Compound; Space group; Case; Functional; Remark; Result; lab value
ZnHg2S3; Cc, monoclinic; (33-1)-oriented surface; r2SCAN; -; E_surf 0.3 J m⁻²; -
Ga2Sr3As4; C2/c, monoclinic; -; a fit to the RPA's screening (on r2SCAN's bands); -; screening wavenumber 1.19 Å⁻¹; -
AlCoFe2; Immm, orthorhombic; -; r2SCAN; -; "density ρ 6.94 g/cm³; signed distance to the hull of all other phases (positive above) 51 meV per atom; atomisation energy per atom 4.65 eV/atom; density of states at the Fermi level 0.57 per eV per atom"; -
CaLiP; Pnma, orthorhombic; -; HSE06; -; volume 19 Å³/atom; -
Zn3NiTi; Pm-3m, cubic; -; r2SCAN, from the optical spectrum; -; conduction-electron plasma energy 2.84 eV; -
GaTi4C3 MAX phase; -; -; r2SCAN, at 300 K with vibrations; -; mean atomic volume at T = 300 K (r²SCAN, lattice vibrations included) 12.02 Å³/atom; -
Sr3Ge2P4; P21/c, monoclinic; -; derived from AMSET without the carriers' screening of phonons (r2SCAN's bands fitted to HSE06's, with spin-orbit coupling), and from the phonons' Boltzmann equation (r2SCAN+rVV10); -; p-type zT_max at 600 K with κ_lat extrapolated from 300 K 0.096; -
HgCu2SiTe3Se; Cm, monoclinic; -; r2SCAN; -; calculated smallest direct gap 0.24 eV; -
CaAs2P; P-1, triclinic; -; HSE06; -; "calculated smallest direct gap 0.32 eV; density ρ 4.10 g/cm³"; -
rhodium monogermanide (RhGe); Pnma, orthorhombic; -; first-order quasi-harmonic phonons in HSE06 (with r2SCAN's k-mesh correction); -; "quasi-harmonic atomic volume at 300 K (HSE06) 14.94 Å³/atom; degree of cancellation of the positive part of the thermal expansion by negative-γ phonon modes at 300 K with the HSE06 hybrid functional 0.00 %"; volume = 15.01 Å³/atom (diffraction)
Cs2BiHgI6; Fm-3m; -; G0W0@r2SCAN; -; "G0W0/r2SCAN relative band narrowing at EF -5 %; occupied bandwidth from G₀W₀ on top of r²SCAN 5.98 eV; G0W0 quasiparticle weight at the Fermi level (r2SCAN starting point) 0.685"; -
Ca2ZrO4; Pbam; temperature: 300; Boltzmann equation in PET-MAD, on a structure that the potential relaxed and DFT didn't; -; "isotropic average of the lattice thermal conductivity κl at 300 K from MLP-based BTE calculations 7.94 W m-1 K-1; largest principal value of the lattice thermal conductivity tensor at 300 K (machine learning interatomic potential, phonon BTE) 12.17 W m-1 K-1; lowest directional lattice thermal conductivity at 300 K from the Boltzmann transport equation with a machine-learning interatomic potential 5.39 W m-1 K-1; ratio of κL along the most conductive direction to that along the least conductive at 300 K (Boltzmann transport, ML interatomic potential) 2.26; MLIP-BTE average κ_lat at 300 K with no isotope scattering 8.02 W m-1 K-1; phonon ⟨Γ/ω⟩ at 300 K (MLIP, BTE) 2.26 %"; -
HfGe2O6; C2/c, monoclinic; nonmagnetic calculation; r2SCAN; -; formation energy -2.4 eV/atom; -
Zn5La; P6/mmm, hexagonal; -; r2SCAN; -; "relative spread of the superconducting gap over the Fermi surface (r2SCAN, with any SOC correction) 85 %; clean-limit London penetration depth (r2SCAN, with any spin-orbit correction) 57 nm; ξ0 (clean limit, r2SCAN + any SOC correction) 407 nm; product λ⟨ω²⟩ of EPC constant and mean square phonon frequency 89.2 meV²; α²F-weighted log-average phonon energy from r2SCAN, including any correction for SOC 10.1 meV"; -
Pt2CsS3; R-3m, rhombohedral; -; r2SCAN; without LO-TO splitting; maximum zone-center phonon frequency (no LO-TO splitting) 351 cm⁻¹; -
GaEr2S; Cmcm, orthorhombic; (010)-oriented surface; r2SCAN+rVV10; -; E_surf 1.0 J m⁻²; -